| formula | symmetry | measured | theory | remark | ΔH_f [eV atom⁻¹] |
|---|---|---|---|---|---|
| trigonal Sr2MgS3 | P-3m1 | - | LDA | - | -2.03 |
| cubic TiMo2V | F-43m | - | HSE06 | - | -0.02 |
| orthorhombic Pt2AlGe | Pmc21 | - | HSE06 | - | -0.89 |
| tetragonal ordered In0.75Ga0.25Sb | I-42m | - | TM | doubtful: it includes the strain energy of another functional's geometry | -0.03 |
| monoclinic Ba3CaAg4Sn4 | C2 | - | r2SCAN | - | -0.57 |
| triclinic ZnScTlSSe3 | P1 | - | PBEsol | - | -0.74 |
| hexagonal Zr2PtPdSi2 | P-6m2 | - | r2SCAN | doubtful: it relaxed to a cell whose proportions differ from the given one's by over 8% | -0.95 |
| cubic LiTaRuPb | F-43m | - | r2SCAN | - | -0.11 |
| tetragonal La2SbO2 | I4/mmm | - | PBEsol | - | -2.74 |
| orthorhombic WPt | Amm2 | - | OFR2 | - | -0.19 |
| trigonal BiAgSeS | P3m1 | - | rMS-RPBEl | - | -0.15 |
| monoclinic Lu10PN | P2/m | - | AM05 | doubtful: it includes the strain energy of another functional's geometry | -0.49 |
| Li2TiF6 | P-31m | - | RPA@r²SCAN | - | -3.36 |
| trigonal Sr3Ga3Ge2SbO14 | P321 | - | PBEsol | - | -2.23 |
| hexagonal ScCd2 | P6/mmm | - | HSE06 | doubtful: it includes the strain energy of another functional's geometry | -0.25 |
| orthorhombic Co2RhNi3Mg6 | Immm | - | PBEsol | - | -0.03 |
| hexagonal PtCu5 | P-62m | - | r2SCAN | - | -0.08 |
| WZrSi2 | P21/m | - | PBEsol | - | -0.50 |
| Ba2Cd3Ag | R-3m | - | SevenNet-l3i5 (machine-learned potential) | - | -0.25 |
| tetragonal SrCaAl | P4/nmm | - | HSE06 | - | -0.09 |
| tetragonal LaZnGa2 | P4/mmm | - | WC | - | -0.38 |
| tetragonal FeAu | P4/nmm | - | PBEsol | - | 0.11 |
| cubic Rb3SeO4H | P-43m | - | r2SCAN | - | -1.24 |
| monoclinic LiTeO3F | C2/m | - | rVV10 | - | -1.40 |
| rhombohedral Ti2ZrMo2 | R-3m | - | r2SCAN | - | -0.06 |
| beta-Si3N4 | - | formation enthalpy -828 kJ/mol (powder, 298.15 K, fluorine combustion calorimetry) | r²SCAN+SOC | - | -1.28 |
| YIrH6 | R-3m | - | HSE06 | - | -0.56 |
| orthorhombic Bi2Se5 | Fdd2 | - | r2SCAN | - | -0.18 |
| rhombohedral CdB2SiO6 | R-3 | - | PBEsol | - | -2.30 |
| Sc2ZrN2 | R-3m | - | LDA | doubtful: it includes the strain energy of another functional's geometry | -1.86 |
| InGa3As2Sb2 | R3m | - | optB86b-vdW | doubtful: it includes the strain energy of another functional's geometry | -0.13 |
| orthorhombic VPt5 | Cmmm | - | SevenNet-0 (machine-learned potential) | - | -0.34 |